Calculations on Cd2Sn2P3Sb (C2) (+1.5% biaxial strain in the (010) plane) with HISS yield a calculated smallest direct gap of 1.108 eV, an energy relative to the unstrained cell of 3.343 meV/atom and a mean in-plane stress, positive in tension of 1.296 GPa.
With r2SCAN+D3(BJ), we obtain for PNO (Cc) (+3% biaxial strain in the (001) plane, other dimensions held) a calculated smallest direct gap of 6.045 eV.
Calculations on elpasolite LuNaCs2Br6 (No. 225) with hybrid DFT (HSE06) yield a calculated smallest direct gap of 5.556 eV.
Calculations on RuAsTe (No. 14) (strained +5.4% in shear between [100] and [010]) with RS-DDH yield a calculated smallest direct gap of 1.389 eV.
With DFT (r2SCAN), we obtain for KAg3ZrSe4 (P-43m) a calculated smallest direct gap of 2.139 eV.
Calculations on In3Hg2Na3Te8 (No. 81) with evGW0@r2SCAN yield a calculated smallest direct gap of 1.473 eV.
With DD-RSH-CAM, we obtain for WSSe (No. 160) (under 4 GPa) a calculated smallest direct gap of 2.301 eV. When WSSe (alloy, P63/mmc) is measured, the optical gap is 1.77 eV (1 layer, micro-photoluminescence peak).
Calculations on Sn2Ge3S2Te3 (No. 8) (uniaxial [100] strain of +1%, laterally clamped) with DD-r2SCANH yield a calculated smallest direct gap of 0.864 eV.
Calculations on Ba2AlNbO6 (Fm-3m) with DFT-LDA yield a calculated smallest direct gap of 2.975 eV.
With B3PW91, we obtain for ordered Hf0.5Zr0.5S2 (No. 164) ((0001)-plane biaxial strain: +2.25%) a calculated smallest direct gap of 2.586 eV.
With r2SCAN+D3(BJ), we obtain for GaAlInB2N5 (Cm) a calculated smallest direct gap of 2.384 eV.
With PBEsol+D3(BJ), we obtain for LiIn2SbTe2 (I-4m2) (+0.75% biaxial strain in the (110) plane) a calculated smallest direct gap of 0.438 eV.
With DFT-LDA, we obtain for AuAlS2 (I-42d) a calculated smallest direct gap of 1.049 eV.
With GW (G0W0@PBE), we obtain for PbCaTe2 (No. 166) a calculated smallest direct gap of 2.097 eV.
With mBEEF, we obtain for Al2Te5 (No. 36) ((001)-plane biaxial strain: +1%) a calculated smallest direct gap of 1.513 eV.
Calculations on BiLaO2Te (No. 107) (in the unit cell of LaYO2Te) with LDA (VWN) yield a calculated smallest direct gap of 1.396 eV.